Calculated properties

Q: What does DFT (LDA) give for FeKSe2 [#15] (-1.5% (001) biaxial strain)?
A: The net spin moment is 0.0 Bohr magnetons per atom.

Task: estimate the DFT-PBEsol result for LiMn2O3 [C2/c] (+1% biaxial strain in the (100) plane) (remark: not the ground state).
Answer: net spin moment 1.3 Bohr magnetons per atom

Task: estimate the DFT-r2SCAN result for FeO3Sb [#160] (under uniaxial strain of -0.75% in the [0001] direction).
Answer: net spin moment 0.0 Bohr magnetons per atom

Q: What does AM05 give for FeCo2Pt [Pmm2] (+0.8% uniaxial strain along [010])?
A: The net spin moment is 1.6 Bohr magnetons per atom.

Q: What does DFT-PBE give for CdCo [#187] (constrained to the CoZn lattice)?
A: The net spin moment is 0.5 Bohr magnetons per atom.

Task: estimate the DFT-r2SCAN result for CoZnTe2 [P-4m2] (+3% biaxial strain in the (001) plane).
Answer: net spin moment 0.0 Bohr magnetons per atom

Q: What does DFT-PBEsol give for CoH2O2 [#8] (constrained to the H2CdO2 lattice)?
A: The net spin moment is 0.6 Bohr magnetons per atom.

Task: estimate the DFT-PBEsol result for Pb4Mn4PAs3 [Pmm2].
Answer: net spin moment 0.0 Bohr magnetons per atom

Q: What does DFT-PBEsol give for MgCrO2 [R-3m] (remark: not the ground state)?
A: The net spin moment is 0.5 Bohr magnetons per atom.

Q: What does DFT-PBE give for Cr2NiSe4 [#227] (under uniaxial strain of +1.5% in the [001] direction) (remark: doubtful)?
A: The net spin moment is 0.6 Bohr magnetons per atom.

When AlAu2Mn (Fm-3m) is measured, the saturation moment per atom is 1.05 μB (L2_1).
Q: What does DFT-PBE give for L21 AlAu2Mn?
A: The net spin moment is 1.0 Bohr magnetons per atom.

Task: estimate the DFT (LDA) result for KSe2Ti [#160].
Answer: net spin moment 0.2 Bohr magnetons per atom

In experiments on CdCr2S4 (Fd-3m), the saturation moment per atom is 0.8571 μB.
Q: What does DFT-PBEsol give for spinel CdCr2S4 [Fd-3m] (spins alternating (001) planes)?
A: The net spin moment is 0.0 Bohr magnetons per atom.

Q: What does DFT (LDA) give for Mn3Na2O8V [#166] (at a pressure of 8 GPa)?
A: The net spin moment is 0.6 Bohr magnetons per atom.

Q: What does DFT-PBE give for BaYAgCuO5 [P4mm] (-0.5% biaxial strain in the (001) plane)?
A: The net spin moment is 0.1 Bohr magnetons per atom.

Q: What does DFT-r2SCAN give for AgF6FeRb2 [#139]?
A: The net spin moment is 0.0 Bohr magnetons per atom.